DFT (LDA) run on ScGa2AlN4 (P3m1), -4.5% biaxial strain in the (0001) plane, other dimensions held finished: strain energy E_s = 73.25 meV atom⁻¹, average in-plane normal stress (+ tensile, − compressive) = -24.50 GPa
optB88-vdW run on Mg2Cd3Se5 (R-3m) finished: average volume per atom = 23 Å3/atom
DFT-PBEsol run on In3GaP4 (P3m1) (remark: without LO-TO splitting) finished: ω_max(Γ) = 356 cm⁻¹
rev-vdW-DF2 run on CuAl4 (R-3m) finished: DOS within ~0.2 eV of E_F = 0.382 states/eV per atom
PET-OMat-S (machine-learned potential) run on Y2VIr3 (R-3m) (remark: without LO-TO splitting) finished: ω_max(Γ) = 246 cm⁻¹
hybrid DFT (HSE06) run on Cd2PbSTe2 (P3m1) finished: calculated VBM–CBM gap = 1.0 eV
hybrid DFT (HSE06) run on GdGa3O6 (R3), -1.2% uniaxial strain along [0001] (remark: without LO-TO splitting) finished: ω_max(Γ) = 705 cm⁻¹
DFT (r2SCAN) run on RbCs4AuP2 (R-3m) finished: formation enthalpy = -0.4 eV atom⁻¹
r²SCAN+SOC run on La3Tl2Ga (P-3m1) finished: average volume per atom = 30 Å3/atom
DFT (LDA) run on LaAlPAs (P-4m2), on the lattice of InAlPAs finished: DOS within ~0.2 eV of E_F = 0.169 states/eV per atom
HSE12s run on Ag3SbTe4 (I-42m) finished: average volume per atom = 34 Å3/atom
PET-OMat-S (machine-learned potential) run on TiIrSi2 (Pmc21) finished: incompressibility = 173 GPa
hybrid DFT (HSE06) run on CaCd2GeSi (I4mm), on the lattice of CaAg2GeSi finished: calculated VBM–CBM gap = 0.0 eV
hybrid DFT (HSE06) run on InGaZnO4 (IGZO) (R3m) finished: calculated lowest direct bandgap = 3.013 eV; vs expt.: InGaZnO4 (R-3m): band gap = 3.27 eV (powder, optical gap)
rVV10 run on Zr2SnS5Te (P1) finished: Hill-averaged shear modulus G_H = 15.39 GPa, E_VRH = 39.68 GPa, Poisson's ratio (Voigt–Reuss–Hill average) = 0.289
hybrid DFT (HSE06) run on Sc5GaN6 (P2/m) finished: formation enthalpy = -1.7 eV atom⁻¹
rVV10 run on PdS2Cl6 (P-1) (remark: without LO-TO splitting) finished: ω_max(Γ) = 452 cm⁻¹
DFT (r2SCAN) run on NaIrS2 (P3m1) finished: CBM effective mass = 0.39 m_e
HSE06+BSE run on GaSBr (C2/m) finished: binding energy of the first direct exciton = 0.737 eV, energy of the first bright exciton = 2.838 eV, RI at 589 nm (incl. excitons) = 2.185
MACE-MPA-0 (machine-learned potential) run on RbKAuAs (Amm2) finished: incompressibility = 21 GPa
DFT-PBEsol run on InGaP2 (Cmmm), at 6 GPa finished: calculated lowest direct bandgap = 1.000 eV; vs expt.: InGaP2 (alloy, F-43m) at ambient pressure: band gap = 1.9 eV (295 K)
r²SCAN0 run on BaCo2F6 (P-31m), +2.4% uniaxial strain along [11-20], other dimensions held finished: net spin moment = 0.7 μB/atom
PET-MAD-S 1.6 (machine-learned potential) run on CaAuAs (P-6m2), +4.5% uniaxial strain along [1-100], other dimensions held finished: lowest zone-center optical phonon frequency (negative if imaginary) = 53.95 cm⁻¹
DFT-PBEsol run on W4TiN5 (P-6m2) finished: lowest zone-center optical phonon frequency (negative if imaginary) = 67.22 cm⁻¹, 300 K lattice-scattering resistivity in the basal plane = 46.80 uOhm cm, phonon resistivity ρ_ph parallel to c at room temperature = 191.3 uOhm cm, dimensionless electron–phonon coupling λ_el-ph = 1.209, electron mean free path λ (300 K) = 1.963 nm